Simulation summary

Within PBE0, rhombohedral LaAlO3 (R-3c) is found to have a calculated minimum vertical band gap of 6.134 eV. When it is measured, the band gap is 5.6 eV (perovskite). Sc<sub>3</sub>InN<sub>4</sub> (#65) (+2.4% biaxial strain parallel to (001), zero out-of-plane strain) was studied in HSE06, where its calculated minimum vertical band gap equals 1.807 eV. Cs<sub>2</sub>O (#166) ([0001], [1-100] shear strain component = +3%) was studied in revPBE+D3(BJ) (remark: doubtful: it relaxed to a cell whose proportions differ from the given one's by over 8%), where its calculated minimum vertical band gap equals 1.524 eV. Measurements on unstrained Cs2O (R-3m) find a smallest direct gap of 2.2 eV (powder, 4.2 K, optical absorption). NaMgHBr<sub>2</sub> (#47) (external pressure of 0.5 GPa) was studied in PBE, where its calculated minimum vertical band gap equals 4.048 eV. Within GW (G0W0 from PBE), half-Heusler TiCoAs is found to have a calculated minimum vertical band gap of 2.377 eV. Within HSE06, CuPt-ordered Ga2PAs (R3m) (+2.4% uniaxial strain along [0001]) is found to have a calculated minimum vertical band gap of 1.422 eV. As measured, GaP0.5As0.5 (alloy, F-43m) has a smallest direct gap of 2.04 eV (polycrystal, 1e+17 carriers per cm³, 300 K, electroreflectance). Within mBJ, Li<sub>4</sub>SrSe<sub>2</sub>I<sub>2</sub> (#123) (under uniaxial strain of +2% in the [110] direction, other dimensions fixed) is found to have a calculated minimum vertical band gap of 2.994 eV. ZrSi<sub>2</sub>N<sub>4</sub> (#160) was studied in PBEsol, where its calculated minimum vertical band gap equals 2.203 eV. Within HSE06+D4, a nanosheet of BiInS<sub>3</sub> is found to have a calculated minimum vertical band gap of 2.477 eV. GaB<sub>2</sub>PAs<sub>2</sub> (#156) was studied in r2SCAN+D3(BJ), where its calculated minimum vertical band gap equals 1.544 eV. LiVF3 (R-3) was studied in PBE, where its calculated minimum vertical band gap equals 2.273 eV. Within LDA, SnSiO<sub>4</sub> (#216) is found to have a calculated minimum vertical band gap of 3.166 eV.